Computed values

PBE0 predicts that NiPdAg2O4 (space group P2/m) (+1% biaxial strain in the (001) plane) has a theoretical E_gap of 2.4 eV.
mBJ predicts that Cu2O3 (space group Fdd2) has a theoretical E_gap of 1.0 eV.
HSE06 hybrid DFT gives Ca3SeC3 (space group Cmmm) (+1.5% uniaxial strain along [010]) a theoretical E_gap of 1.0 eV.
DD-r²SCANH predicts that TaGaO4 (space group Cmmm) (+2% uniaxial deformation along [100]) has a theoretical E_gap of 4.1 eV. In the lab, unstrained TaGaO4 (P2/c) shows a band gap of 4.61 eV (powder, diffuse reflectance).
HSE06 hybrid DFT predicts that ordered In0.5GaAl1.5As2Bi (space group Cm) has a theoretical E_gap of 0.2 eV.
DFT (PBEsol) gives InIr2Ta (space group Fm-3m) a theoretical E_gap of 0.0 eV.
DFT-LDA gives ZrSrO3 (space group R-3) a theoretical E_gap of 4.6 eV.
BEEF-vdW gives PbZr3Ba4O12 (space group Im-3m) a theoretical E_gap of 2.0 eV.